Computed values

crystal & symmetry & theory & remark & calculated E$_{gap}$ [eV] & lab value \\
\hline
rhombohedral LiInO$_{2}$ & R$\bar{3}$m, rhombohedral & DD-r2SCANH with spin-orbit coupling & - & 5.24 & LiInO2 (I41/amd): optical gap = 4.0 eV (from a Tauc plot, at an unstated temperature, by diffuse reflectance, on a powder) \\
MgPo & F-43m & HSE06 & - & 1.88 & - \\
rock-salt LaS & Fm-3m & PBE & - & 0.00 & band gap = 0 eV (a metal, no gap) \\
Rb2PtAs2 & Cmcm & HSE06 & - & 1.27 & - \\
kuksite (Pb$_{3}$Zn$_{3}$TeO$_{6}$(PO$_{4}$)$_{2}$) & - & r2SCAN & - & 3.78 & band gap = 4.9 eV (trigonal) \\
orthorhombic ordered CsSe$_{0.5}$S$_{0.5}$ & Pmc2$_{1}$, orthorhombic & HSE06 & - & 2.54 & - \\
SrSnS2 & P21/m & HSE06 & - & 0.67 & - \\
tetragonal Ti$_{3}$Pt$_{2}$Bi$_{2}$ & I4/mmm, tetragonal & HSE06 & - & 0.00 & - \\
rhombohedral LiDySe$_{2}$ & R$\bar{3}$m, rhombohedral & HSE06 & 4f levels left out & 2.34 & - \\
RbCaSb & P4/nmm & HSE06 & - & 2.24 & - \\
orthorhombic CuI & Pnma, orthorhombic & HSE06+D3 & - & 2.54 & CuI (zincblende, F-43m): band gap = 3.1 eV \\
triclinic PbBiO(PO$_{4}$) & P$\bar{1}$, triclinic & DD-r2SCANH with spin-orbit coupling & - & 5.34 & - \\